How well do first-principles methods describe Sc11Ir4 (Fm-3m)?

Volume. Calculations give 19.83 Å³/atom with r2SCAN meta-GGA. Experiment gives 19.83 Å³/atom (diffraction).